Formula & Symmetry & System & Functional & Remark & Highest Γ-point phonon frequency [cm⁻¹] & expt. \\
\hline
rhombohedral Sc$_{2}$MgO$_{4}$ & R3m, #160 & - & rigid-ion Morse (force field) & without LO-TO splitting & 867 & - \\
tetragonal PbAl$_{2}$S$_{4}$ & I422, #97 & - & PBEsol+SOC & without LO-TO splitting & 497 & - \\
hexagonal NbMo$_{2}$AlC$_{2}$ & P6$_{3}$/mmc, #194 & - & SevenNet-0 (machine-learned potential) & without LO-TO splitting & 596 & - \\
trigonal CsGaSbH & P3m1, #156 & - & PET-OMat-S (machine-learned potential) & without LO-TO splitting & 1496 & - \\
K3NbS4 & I-43m & on the lattice of Tl3NbS4 & DFT (PBEsol) & without LO-TO splitting & 415 & - \\
orthorhombic SnHg$_{2}$Se$_{2}$Te & Imm2, #44 & - & r2SCAN meta-GGA & doubtful: it relaxed to a cell whose proportions differ from the given one's by over 8%; without LO-TO splitting & 180 & - \\
tetragonal Zr$_{4}$Hf$_{3}$TiGe$_{4}$ & I$\bar{4}$2m, #121 & - & PET-MAD-S 1.6 (machine-learned potential) & without LO-TO splitting & 273 & - \\
orthorhombic TaMoN$_{2}$ & Pmn2$_{1}$, #31 & - & DFT (PBEsol) & without LO-TO splitting & 689 & - \\
alpha-PbO2 & Pbcn & +0.5% uniaxial strain along [100] & PET-OMAD-S+D3(BJ) (machine-learned potential) & without LO-TO splitting & 599 & unstrained PbO2 (P42/mnm): highest zone-centre phonon = 653 cm⁻¹ (Raman) \\
rhombohedral MgCdZn$_{2}$S$_{4}$ & R3m, #160 & - & r2SCAN meta-GGA & without LO-TO splitting & 388 & - \\
rhombohedral Sr$_{2}$SSe & R$\bar{3}$m, #166 & - & PET-OMAD-S (machine-learned potential) & without LO-TO splitting & 207 & - \\
Ga4Cd & C2/m & - & PET-OMat-S (machine-learned potential) & without LO-TO splitting & 180 & - \\
tetragonal Pb$_{2}$CrO$_{4}$ & I4/mmm, #139 & - & HISS & without LO-TO splitting & 526 & - \\
NiSi2 & Fm-3m & +1.5% biaxial strain in the (110) plane & HSE06 hybrid DFT & without LO-TO splitting & 339 & - \\
tetragonal Ni$_{2}$AuAg$_{3}$ & P4/mmm, #123 & - & HISS & doubtful; without LO-TO splitting & 193 & - \\
stannite BeCu$_{2}$SnS$_{4}$ & - & - & r2SCAN meta-GGA & without LO-TO splitting & 544 & - \\
antiperovskite Sr$_{3}$SnO & Pm$\bar{3}$m, #221 & -1.6% uniaxial strain parallel to [001] & MACE-MPA-0+D3(BJ) (machine-learned potential) & without LO-TO splitting & 263 & - \\
orthorhombic barium orthosilicate & Fddd, #70 & same cell size and shape as Sr$_{2}$SiO$_{4}$ & DFT (PBEsol) & without LO-TO splitting & 956 & unstrained Ba2SiO4 (Pnma): highest zone-centre phonon = 910 cm⁻¹ (powder, Raman) \\
trigonal Hf$_{3}$SSe$_{3}$Te$_{2}$ & P3m1, #156 & - & rVV10 & without LO-TO splitting & 273 & - \\
monoclinic SiSSe & Cc, #9 & - & r2SCAN meta-GGA & without LO-TO splitting & 516 & - \\
trigonal LiZnSBr & P3m1, #156 & - & DFT (PBEsol) & without LO-TO splitting & 404 & - \\
trigonal Mg$_{3}$Zn$_{3}$Se$_{4}$Te$_{2}$ & P3m1, #156 & - & PET-OMat-S (machine-learned potential) & without LO-TO splitting & 295 & - \\
Hf2W & I4/mmm & - & DFT (PBEsol) & without LO-TO splitting & 151 & - \\
Ni2TaAl3 & Cmmm & on the lattice of Ti2TaAl3 & r2SCAN meta-GGA & without LO-TO splitting & 309 & - \\
rhombohedral InAl$_{3}$P$_{2}$Sb$_{2}$ & R3m, #160 & - & PET-OMat-S (machine-learned potential) & without LO-TO splitting & 418 & - \\
tetragonal Mn$_{2}$C & I4/mcm, #140 & - & HSE06 hybrid DFT & doubtful: it relaxed to a cell whose proportions differ from the given one's by over 8%; without LO-TO splitting & 502 & - \\
monoclinic Bi$_{2}$Si$_{2}$O$_{7}$ & C2/m, #12 & - & DFT (PBEsol) & without LO-TO splitting & 1030 & - \\
trigonal Co$_{2}$SnGe$_{2}$ & P$\bar{3}$m1, #164 & - & r2SCAN meta-GGA & without LO-TO splitting & 318 & - \\
monoclinic NiBi$_{2}$ & C2/m, #12 & - & PET-OMAD-S (machine-learned potential) & without LO-TO splitting & 207 & - \\
tetragonal V$_{5}$Mo$_{2}$ & I4/mmm, #139 & under an applied pressure of 5 GPa & DFT (PBEsol) & without LO-TO splitting & 306 & - \\
monoclinic VPtGe & P2$_{1}$/m, #11 & biaxially strained by +1.5% in the (100) plane & DFT (PBEsol) & without LO-TO splitting & 299 & - \\
tetragonal BaRhGa & P4/nmm, #129 & same cell size and shape as SrRhGa & MACE-MPA-0 (machine-learned potential) & without LO-TO splitting & 216 & - \\